First-principles data

GGA-PBEsol run on NiCoGeSi3 in R3m finished: heat of formation = -0.43 eV atom⁻¹
LAK run on BiSb3S3Te3, tin replacing antimony (Sn_Sb) (site 2 of 3) in a sheet, substitution level 1/6 (remark: doubtful: it includes the strain energy of another functional's geometry) finished: substitution energy E_sub = -0.11 eV
GGA-PBEsol run on Co2FeMn in P4mm (remark: doubtful) finished: lowest zone-centre optic mode frequency (negative when imaginary) = 162.3 cm^-1
MACE-MPA-0+D3(BJ) (machine-learned potential) run on CdZnO2 in R3m, (11-20) surface, 3.4 Å film finished: surface formation energy = 0.80 J/m2
r2SCAN+D3(BJ) run on ZrTiS3Se in P3m1, As substituting for Se, 1 in 4 finished: substitution energy E_sub = 2.17 eV
PW91 run on Au in Im-3m finished: mean atomic volume = 18.3 Å³/atom; vs lab value: Au (Fm-3m): volume 16.88 Å³/atom (293 K, diffraction)
GGA-PBE run on K, thin (0001)-oriented layer, t ≈ 8 Å, outermost K atoms replaced with Cs finished: N(E) within ~0.2 eV of EF = 1.246 states/eV per atom
r2SCAN+D3(BJ) run on ordered GaSe0.25S0.75 in Cm finished: mean atomic volume = 22.3 Å³/atom
GGA-PBE run on TaNb2CN2 in Pm finished: ΔE_mix vs. Amm2 Ta3CN2 and Amm2 Nb3CN2 = -7.051 meV atom⁻¹
r²SCAN run on Sn2GeSi3N8 in Pm, neutral hydrogen in an interstitial position (H_i), 28 atoms/cell finished: net spin magnetic moment per cell = 1 μB, maximum local spin moment = 0.156 μB
GGA-PBEsol run on (0 1 0) IrWO4 surface in Cmmm, film 13.4 angstroms in thickness finished: electron work function = 4.88 eV
GGA-PBEsol run on (1 0 0) ZrO2 surface in P42/nmc, film 9.1 angstroms in thickness (remark: doubtful: it includes the strain energy of another functional's geometry) finished: surface formation energy = 1.51 J/m2; vs lab value: ZrO2 (tetragonal, P42/nmc): mean surface energy 0.9 J/m² (powder, nanostructure, surface enthalpy, nanocrystalline, area from XRD crystallite size, oxide melt solution calorimetry)
r2SCAN+rVV10 run on (11-20) TiS surface in P-6m2, film 8.2 angstroms in thickness (remark: doubtful: it includes the strain energy of another functional's geometry) finished: surface formation energy = 2.00 J/m2
GGA-PBEsol run on Cd3Zn3Se2Te4 in P3m1, neutral Te interstitial, 36-atom cell finished: calculated maximum bandgap in the neighbourhood of the Fermi energy = 0.401 eV, calculated occupied-unoccupied gap = 0.401 eV
GGA-PBEsol run on Ni6PdMn in P4/mmm, zinc replacing nickel (Zn_Ni) (next to 4 Mn and 8 Ni), 8.33% Zn-doped finished: N(E) within ~0.4 eV of EF = 1.343 states/eV per atom, spin polarisation near the Fermi level = -23.73 %, net spin magnetic moment per cell = 12.05 μB, maximum local spin moment = 3.025 μB
GGA-PBEsol run on LaAg2 in Imma, (110) surface, 6.0 Å film finished: calculated band gap Eg = 0.00 eV
rev-vdW-DF2 run on Ge2SbGaTe5 in P3m1, neutral antisite germanium on the tellurium sublattice (Ge_Te) (next to 3 Sb), 36-atom supercell, referenced to the pure elements finished: formation energy = 0.76 eV
r²SCAN run on WB in C2/c finished: N(E) within ~0.4 eV of EF = 0.293 states/eV per atom
r²SCAN run on (1 1 1) CdPt3 surface in Pm-3m, film 6.9 angstroms in thickness finished: electron work function = 5.05 eV
HSE03 run on TiGeO4 in Cmmm, (010) surface, 16.3 Å film finished: calculated lowest direct bandgap = 2.340 eV
DFT-LDA run on (1 1 0) B2 RuTi surface in Pm-3m, film 10.8 angstroms in thickness (remark: doubtful: it includes the strain energy of another functional's geometry) finished: surface formation energy = 3.03 J/m2
MACE-MPA-0 (machine-learned potential) run on MoO3 in P4/nmm finished: mean atomic volume = 14.8 Å³/atom; vs lab value: MoO3 (Pnma): volume 12.69 Å³/atom (diffraction)
RPBE run on (1 1 0) β-AlCo surface, film 16.2 angstroms in thickness finished: N(E) within ~0.2 eV of EF = 0.485 states/eV per atom
GGA-PBEsol run on zinc-blende ZnSe in F-43m, (110) surface, 10.0 Å film finished: calculated lowest direct bandgap = 1.779 eV; vs lab value: bulk ZnSe (zincblende, F-43m): band gap 2.82 eV (direct)
GGA-PBEsol run on BAl3P2As2 in P3m1, neutral antisite phosphorus on the aluminum sublattice (P_Al) (next to 4 As), 32-atom supercell, referenced to the pure elements (remark: doubtful) finished: formation energy = 2.09 eV
GGA-PBE run on CaPd2As2, (100) film, about 9 Å thick (on the ordered crystal's own axes) (remark: doubtful) finished: N(E) within ~0.2 eV of EF = 0.427 states/eV per atom
GGA-PBE run on GaInAsSb in Pmm2 finished: mean atomic volume = 29.9 Å³/atom
optB88-vdW run on TiW4Ru5 in P4/mmm, Ta substituting for W (site 1 of 2), 25% Ta finished: N(E) within ~0.4 eV of EF = 0.915 states/eV per atom
HSE run on AuRbS, thin (100)-oriented layer, t ≈ 10 Å, outermost Au atoms replaced with Tl finished: ionisation energy = 5.04 eV
PET-OMAD-S (machine-learned potential) run on NbC in F-43m, aluminum replacing niobium (Al_Nb), substitution level 1/16 finished: substitution energy E_sub = 0.70 eV
HSEsol run on KAlTe2 in I4/mcm finished: calculated band gap Eg = 2.37 eV
GGA-PBEsol run on YF, 2D sheet finished: electron work function = 3.08 eV